Computed values

Na10CaSn12 in I-43m, no. 217
functional: r2SCAN+rVV10
formation energy per atom: -0.33 eV per atom

ScTaGe in P4/nmm, no. 129
functional: r2SCAN+rVV10
formation energy per atom: -0.68 eV per atom

NaNiCo3O8 in C2/m
functional: r2SCAN+U
formation energy per atom: -1.09 eV per atom

CaTiGeO5 in C2/c, no. 15
functional: HSE06
formation energy per atom: -2.73 eV per atom

ZnAlSbTe in Pmn21, no. 31
functional: HSE06
formation energy per atom: -0.44 eV per atom

BiGaTeO6 in P312, no. 149
functional: PBE0
formation energy per atom: -1.35 eV per atom

MgZn2S3 in Imm2, no. 44
functional: r2SCAN+rVV10
formation energy per atom: -1.18 eV per atom

K4MgMo3O12 in P-1, no. 2
functional: r2SCAN
formation energy per atom: -2.35 eV per atom

orthorhombic WP
functional: r2SCAN
formation energy per atom: -0.39 eV per atom

SrZr(BO3)2 in R-3, no. 148
functional: r2SCAN
formation energy per atom: -3.17 eV per atom

CrB-type CaSi
functional: r2SCAN
formation energy per atom: -0.61 eV per atom
experiment: formation enthalpy = -99.21 kJ/mol, or -0.5141 eV/atom (powder, 298 K, Knudsen effusion mass spectrometry and microbalance)

Cu2CdSiS4 in I-42m
functional: HSE06
formation energy per atom: -0.66 eV per atom

4H-SnS2
functional: optB86b-vdW
formation energy per atom: -0.45 eV per atom
experiment: SnS2 (hexagonal, P-3m1): formation enthalpy = -153.6 kJ/mol (298.15 K)

Tm5Y11O24 in P1
functional: r2SCAN
formation energy per atom: -3.91 eV per atom

Gd2ZrO5 in Cmcm, no. 63
functional: r2SCAN
formation energy per atom: -3.70 eV per atom

Gd2Mn2C3 in C2/m, no. 12
functional: r2SCAN
formation energy per atom: -0.29 eV per atom

PbAl2O4 in Ama2, no. 40
functional: r2SCAN0
formation energy per atom: -2.75 eV per atom

Ca2HoTaO6 in P21/c, no. 14
functional: r2SCAN
formation energy per atom: -3.49 eV per atom

Rh2In5 in C2/m
functional: rev-vdW-DF2
formation energy per atom: -0.26 eV per atom

ZrFeAl in Cmcm, no. 63
functional: r2SCAN
formation energy per atom: -0.40 eV per atom

TaMn2B4 in Immm
functional: r2SCAN
formation energy per atom: -0.60 eV per atom

Mg6Au in Cmcm, no. 63
functional: r2SCAN
formation energy per atom: -0.23 eV per atom

SbTe2 in P-3m1, no. 164
functional: r2SCAN+D4
formation energy per atom: -0.04 eV per atom

L12 LaPd3
functional: r2SCAN
formation energy per atom: -0.82 eV per atom

HfZn2Ga in P4/mmm
functional: r2SCAN
formation energy per atom: -0.39 eV per atom

wurtz-stannite Ag2CdGeS4
functional: r2SCAN
formation energy per atom: -0.45 eV per atom

ABW-type CsAlSiO4
functional: HSE06
formation energy per atom: -2.90 eV per atom

stannite Cu2ZnGeS4 in I-42m
functional: r2SCAN+rVV10
formation energy per atom: -0.56 eV per atom

TaAu3 in P4/nmm, no. 129
functional: r2SCAN
formation energy per atom: -0.07 eV per atom

YSc2 in R-3m, no. 166
functional: r2SCAN
formation energy per atom: 0.06 eV per atom

Y5Ir2O12 in C2/m, no. 12
functional: r2SCAN
formation energy per atom: -2.87 eV per atom

Al(IO3)3 in P63, no. 173
functional: r2SCAN
formation energy per atom: -0.86 eV per atom